Simulation summary

When hexagonal BaMg4Y (space group P-6m2, hexagonal) is calculated with PBEsol, the ρ is 3.140 g/cm3, the mean nearest-neighbour (NN) spacing is 3.229 Å, the lattice constant a is 6.252 Å, the cell length c is 10.11 Å and the mean interatomic distance between barium and its 16 nearest neighbouring atoms is 3.712 Å. When orthorhombic Al8As4N2PSb (space group Fmm2, orthorhombic) is calculated with r2SCAN, the ρ is 3.761 g/cm3, the mean nearest-neighbour (NN) spacing is 2.276 Å, the lattice constant a is 7.635 Å, the length of lattice vector b is 7.667 Å, the cell length c is 21.01 Å and the mean interatomic distance between antimony and its 4 nearest neighbouring atoms is 2.557 Å. When Cs2PbCdBr3Cl3 (space group Pmmm) is calculated with r2SCAN, the ρ is 4.379 g/cm3, the mean nearest-neighbour (NN) spacing is 2.958 Å, the lattice constant a is 5.620 Å, the length of lattice vector b is 5.802 Å, the cell length c is 10.83 Å and the mean interatomic distance between bromine and its 2 nearest neighbouring atoms is 2.871 Å. We ran PBE on monoclinic AlAs2Ga4PSb2 (space group Cm, monoclinic) and found that its ρ is 4.772 g/cm3, its mean nearest-neighbour (NN) spacing is 2.488 Å, its lattice constant a is 13.80 Å, its length of lattice vector b is 4.161 Å, its cell length c is 10.18 Å and its β (conventional cell) is 119.6 deg. When paraelectric CsH2O4P is calculated with PBE, the ρ is 3.107 g/cm3, the mean nearest-neighbour (NN) spacing is 1.486 Å, the lattice constant a is 4.954 Å, the length of lattice vector b is 6.452 Å, the cell length c is 7.997 Å and the β (conventional cell) is 106.0 deg. Measurements on CsH2O4P (P21/m) find a density of 3.2 g/cm³ (monoclinic) and a = 7.899, b = 6.325, c = 4.89 Å (200 K, experimental value quoted from Frazer et al., on the paper's own axes). When monoclinic Al2N5Ti3 (space group C2/m, monoclinic) is calculated with r2SCAN, the ρ is 4.912 g/cm3, the mean nearest-neighbour (NN) spacing is 2.041 Å, the lattice constant a is 9.874 Å, the length of lattice vector b is 2.920 Å, the cell length c is 7.227 Å and the β (conventional cell) is 119.7 deg. When triclinic Ge3N4O2Si (space group P1, triclinic) is calculated with PBE, the ρ is 4.052 g/cm3, the mean nearest-neighbour (NN) spacing is 1.746 Å, the lattice constant a is 5.103 Å, the length of lattice vector b is 5.475 Å, the cell length c is 5.480 Å and the mean interatomic distance between germanium and its 4 nearest neighbouring atoms is 1.829 Å. When Sb4Se3SI4 (space group Pm) is calculated with PBEsol, the ρ is 5.291 g/cm3, the mean nearest-neighbour (NN) spacing is 2.790 Å, the lattice constant a is 9.454 Å, the length of lattice vector b is 4.091 Å, the cell length c is 10.26 Å and the β (conventional cell) is 90.33 deg. When monoclinic Al3InO6 (space group Pc, monoclinic) is calculated with PBEsol, the ρ is 5.263 g/cm3, the mean nearest-neighbour (NN) spacing is 1.903 Å, the lattice constant a is 4.960 Å, the length of lattice vector b is 5.107 Å, the cell length c is 8.767 Å and the β (conventional cell) is 124.0 deg. We ran r2SCAN on orthorhombic Hf2O8TiZr (space group C222, orthorhombic) and found that its ρ is 6.460 g/cm3, its mean nearest-neighbour (NN) spacing is 2.005 Å, its lattice constant a is 5.566 Å, its length of lattice vector b is 10.34 Å, its cell length c is 5.575 Å and its mean interatomic distance between titanium and its 6 nearest neighbouring atoms is 1.985 Å. When triclinic GeSi8Sn (space group P1, triclinic) is calculated with PBEsol, the ρ is 3.219 g/cm3, the mean nearest-neighbour (NN) spacing is 2.379 Å, the lattice constant a is 5.563 Å, the length of lattice vector b is 6.804 Å, the cell length c is 6.806 Å and the mean interatomic distance between germanium and its 4 nearest neighbouring atoms is 2.404 Å. We ran r2SCAN on tetragonal Bi2LaPb (space group P4/mmm, tetragonal) and found that its ρ is 10.12 g/cm3, its mean nearest-neighbour (NN) spacing is 3.478 Å, its lattice constant a is 5.224 Å, its cell length c is 4.592 Å, its mean interatomic distance between lead and its 12 nearest neighbouring atoms is 3.550 Å and its mean interatomic distance between bismuth and its 12 nearest neighbouring atoms is 3.550 Å.